DFT results

[HSE06@PBE] Al2YLaO6 (Imm2, No. 44), +1% biaxial strain in the (001) plane: calculated bandgap energy = 6.11 eV
[DFT (PBE)] AlZnScO4 (R3m, No. 160): calculated bandgap energy = 3.31 eV
[DFT (PBE)] anatase (titania): volume per atom = 11.7 Å³ per atom [experiment: volume 12.01 Å³/atom (diffraction)]
[PET-OMAD-S (machine-learned potential)] Sn2TiS3Se3 (P3m1, No. 156) (remark: doubtful: it includes the strain energy of another functional's geometry): ΔEf = -0.63 eV per atom
[MACE-MPA-0 (machine-learned potential)] SnZn7S4Se4 (Cmmm, No. 65): volume per atom = 19.1 Å³ per atom
[DFT (r2SCAN)] TaW5N6 (Pm), +1.6% biaxial strain in the (001) plane: lattice parameter a = 5.862 Å, b lattice parameter = 2.917 Å, c lattice constant = 7.517 Å, density = 15.56 g/cc, avg. NN distance rNN = 2.172 Å, d_min(W–first shell) = 2.152 Å
[MS2] Ag2ReCl6 (R-3, No. 148), -2.4% biaxial strain in the (0001) plane: net spin moment = 0.33 Bohr magnetons per atom
[DFT (PBE)] Ta2Si4CGe5 (P3m1): density = 6.766 g/cc, avg. NN distance rNN = 2.338 Å, lattice parameter a = 3.169 Å, c lattice constant = 23.97 Å, ⟨dNN⟩ (Ta site, 4-fold coordination) = 2.681 Å
[DFT (PBE)] Al6AgAuLa2 (P4mm, No. 99), +1% uniaxial strain along [010]: average DOS within approximately ±0.2 eV of the Fermi level = 0.259 states/eV per atom
[DFT (r2SCAN)] SnCuAg (I4/mmm, No. 139), +2% uniaxial strain along [110], other dimensions held: avg. NN distance rNN = 2.719 Å, d_min(Ag–first shell) = 2.701 Å, first-shell Ag bond distance (max.) = 3.019 Å
[PBE+D3(BJ)] In2SeS (P-6m2, No. 187): bulk modulus B0 = 30 GPa
[DFT (PBE)] PtIrMn6 (P-6m2, No. 187), +1% biaxial strain in the (0001) plane: out-of-plane strain ε⊥ for the (0001) orientation = -0.561 %
[PBE+D3(BJ)] W2Se3Te (Pmm2, No. 25): calculated bandgap energy = 0.80 eV
[GLLB-SC] Sb4Se3Te3 (Pm): hole effective mass (harmonic mean over directions) = 0.616 m0
[GFN1-xTB (tight binding)] hcp Ru (P63/mmc), +0.75% biaxial strain in the (0001) plane: volume per atom = 14.2 Å³ per atom [experiment: unstrained Ru (P63/mmc): volume 13.57 Å³/atom (diffraction)]
[DFT (PBEsol)] zinc-blende gallium(III) phosphide, +1.5% shear strain between [110] and [001] (remark: without LO-TO splitting): highest optical phonon frequency at Γ = 359 cm^-1 [experiment: unstrained GaP (zinc blende, F-43m): highest zone-centre phonon 367 cm⁻¹ (Raman spectroscopy)]
[PET-MAD-S 1.6 (machine-learned potential)] GaInPAs (Pm, No. 6): volume per atom = 24.2 Å³ per atom
[DFT (r2SCAN)] Ni8GeSi7 (Cm): average DOS within approximately ±0.4 eV of the Fermi level = 0.272 states/eV per atom
[EAM (force field)] AlCuCoW (P4mm, No. 99), +2% uniaxial strain along [100], other dimensions held: strain energy per atom = 3.038 meV/atom, tension-positive uniaxial stress = 3.444 GPa
[rev-vdW-DF2] SnGeSeTe (Pmc21, No. 26), -1% biaxial strain in the (100) plane: strain energy per atom = 0.886 meV/atom, average in-plane normal stress (+ tensile, − compressive) = -0.476 GPa
[PW91] VTiO4 (Pc, No. 7), +1.5% biaxial strain in the (010) plane (remark: doubtful: the average over energy may be far from the value at the Fermi level itself, and can even change the other way): DOS spin polarization near EF = 94.47 %
[DFT-LDA] IrTe2 (P-3m1): lowest Γ-point phonon frequency excluding acoustic modes (imaginary reported as negative) = 125.0 cm^-1
[PET-OMAD-S (machine-learned potential)] TiSiC2 (Ima2, No. 46): bulk modulus B0 = 182 GPa
[DFT (PBE)] Cu2GaAlO4 (P-3m1): bulk modulus B0 = 159 GPa